{"compound": "monoclinic Be2Si2PAs3", "space_group": "C2, No. 5", "method": "HSE12s", "calculated smallest direct gap [eV]": 1.652}
{"compound": "rock-salt GaN", "space_group": "Fm-3m", "lab value": "GaN (P63mc): band gap 3.39 eV (bulk)", "method": "HSE06", "calculated smallest direct gap [eV]": 4.099}
{"compound": "HP-clinoenstatite magnesium metasilicate", "system": "-1.5% (001) biaxial strain", "lab value": "unstrained MgSiO3 (enstatite, Pbca): band gap 8.8 eV (300 K, normal-incidence specular reflectance)", "method": "HSE06", "calculated smallest direct gap [eV]": 6.849, "energy relative to the unstrained cell [meV/atom]": 3.188, "mean in-plane stress, positive in tension [GPa]": -3.481}
{"compound": "orthorhombic HgZn2S2Te", "space_group": "Imm2, No. 44", "method": "r2SCAN+SOC", "calculated smallest direct gap [eV]": 0.443}
{"compound": "rhombohedral TiSi4C5", "space_group": "R3m, No. 160", "method": "HSE06", "calculated smallest direct gap [eV]": 2.326}
{"compound": "monoclinic CaMgRb2I6", "space_group": "Pm, No. 6", "method": "HSE06", "calculated smallest direct gap [eV]": 3.918}
{"compound": "cubic perovskite potassium tantalate", "system": "[111] axis strained uniaxially by +1%", "lab value": "unstrained KTaO3 (Pm-3m): smallest direct gap 4.35 eV (single crystal, spectroscopic ellipsometry)", "method": "DD-r2SCANH", "calculated smallest direct gap [eV]": 4.805}
{"compound": "Ga4PAs2Sb", "space_group": "P-42m", "system": "on the lattice of Al4PAs2Sb", "method": "r2SCAN0", "calculated smallest direct gap [eV]": 1.701}
{"compound": "SrGeP2O8", "space_group": "C2/m", "system": "+0.5% uniaxial strain along [010]", "method": "RS-DDH", "calculated smallest direct gap [eV]": 8.383}
{"compound": "tetragonal LiHg2AlSe4", "space_group": "I-4, No. 82", "system": "+3% (110) biaxial strain, out-of-plane dimension fixed", "method": "HSE06", "calculated smallest direct gap [eV]": 1.574}
{"compound": "tetragonal CaGeAs2", "space_group": "I-42d, No. 122", "method": "r2SCAN+D3(BJ)", "calculated smallest direct gap [eV]": 1.272}
{"compound": "orthorhombic CdPb4S2Se3", "space_group": "Imm2, No. 44", "method": "HSE12s+SOC", "calculated smallest direct gap [eV]": 1.003}